Calculated properties

According to DFT (r2SCAN), trigonal ScBN₂ (P3m1) (using the AlBN₂ cell parameters) has a mean distance to the nearest neighbour of 1.644 Å and a mean distance from the Sc site to its 4 nearest neighbours of 1.877 Å.

At the r2SCAN+rVV10 level, hexagonal CdIn₂SiO₆ (P-6m2) shows a computed band gap of 0.00 eV.

According to DFT (PBEsol), cubic Nb₃Sn (Pm-3m) ([001], [110] shear strain component = +1.2%) has a mean distance to the nearest neighbour of 2.938 Å, a shortest distance from Sn to its first shell of neighbours of 2.938 Å and a longest distance from Sn to its first shell of neighbours of 2.963 Å.

At the DFT (PBE) level, trigonal TaSiC₂ (P3m1) (biaxially strained by +1.5% in the (0001) plane) (remark: doubtful) shows a density of states within about 0.4 eV of the Fermi level of 0.191 states/eV per atom.

According to PET-OMat-S (machine-learned potential), orthorhombic MnZn₃SeTe₃ (Amm2) (pressure: 1 GPa) has a volume of 27.9 Å³/atom.

At the PBEsol+U level, FeGaO3 (R32) shows a computed band gap of 2.43 eV. In the lab, FeGaO3 (Pna21) shows a band gap of 2.3 eV (approximate value).

According to DFT (PBE), cubic CuTe (F-43m) has a volume of 25.6 Å³/atom. As measured, CuTe (Pmmn) has a volume of 22.45 Å³/atom (diffraction).

According to MACE-MPA-0 (machine-learned potential), tetragonal KNaGa₂Te₄ (I422) (uniaxially strained by -1% along [110]) has a lowest optical phonon at the zone centre (negative if imaginary) of 30.34 cm⁻¹.

According to rVV10, monoclinic YScTa₂O₈ (P2) (uniaxially strained by +2% along [010]) (remark: doubtful: it includes the strain energy of another functional's geometry) has an energy relative to the unstrained cell of -2.073 meV/atom.

At the DFT (PBE) level, Ag3Cu3Sn2 (Pmm2) (+1.5% shear strain between [010] and [100]) shows a density of states within about 0.2 eV of the Fermi level of 0.282 states/eV per atom, an energy relative to the unstrained cell of 0.494 meV/atom and a shear stress of 0.592 GPa.

At the DFT (PBEsol) level, rhombohedral CaCO₃ (R-3c) (pressure: 5 GPa) shows a computed band gap of 5.06 eV.

At the DFT (PBEsol) level, monoclinic In₂CuSn (P2₁/m) shows a volume of 21.6 Å³/atom.